Ba2YTaO6 (barium yttrium tantalum oxide) in I4/m by RS-DDH => computed band-gap energy 5.75 eV; vs measured: Ba2YTaO6 (Fm-3m): band gap = 4.6 eV (powder, diffuse reflectance)
InGaBr6 in C2 by SCAN => computed band-gap energy 2.89 eV
Ti4CrC4 (titanium chromium carbide) in I4/m by SCAN => computed band-gap energy 0.00 eV
Ga4AlP4As in Imm2 by DD-r2SCANH => computed band-gap energy 2.28 eV
intermetallic ZrIn3 in I4/mmm by r2SCAN+D3(BJ)-ATM => computed band-gap energy 0.00 eV
WTeSe4 in P2/m by sX-LDA => computed band-gap energy 0.00 eV
intermetallic Mg7Zn in Fm-3m by HSE06 => computed band-gap energy 0.00 eV
intermetallic W2Ta in Cmmm by HSEsol => computed band-gap energy 0.00 eV